Crystal & Space group & experimental value & Functional & V/N [Å3/atom] \\
\hline
Hf$_2$InC & No. 160 & - & r2SCAN & 18 \\
Ca2Ru4B2SnSi3 & I4mm & - & LDA & 15 \\
CsBH4 & F-43m & - & r²SCAN+rVV10 & 16 \\
HfNb$_2$N & No. 129 & - & r2SCAN & 15 \\
chalcopyrite MgSnAs$_2$ & No. 122 & - & r2SCAN & 28 \\
IrB$_2$ & No. 59 & - & r2SCAN & 10 \\
Zr$_6$Mo$_3$W & No. 38 & - & r2SCAN & 20 \\
AlSb & F-43m & volume = 28.86 Å³/atom (diffraction) & r2SCAN & 29 \\
Cs$_2$PdAuO$_4$ & No. 38 & - & r2SCAN & 24 \\
rhombohedral Ca1 N2 Sn1 & R-3m & - & PBEsol & 13 \\
Gd$_2$O$_2$Te & No. 139 & volume = 19.67 Å³/atom (diffraction) & PBEsol & 19 \\
SrMg$_5$Se$_6$ & No. 12 & - & r2SCAN & 22 \\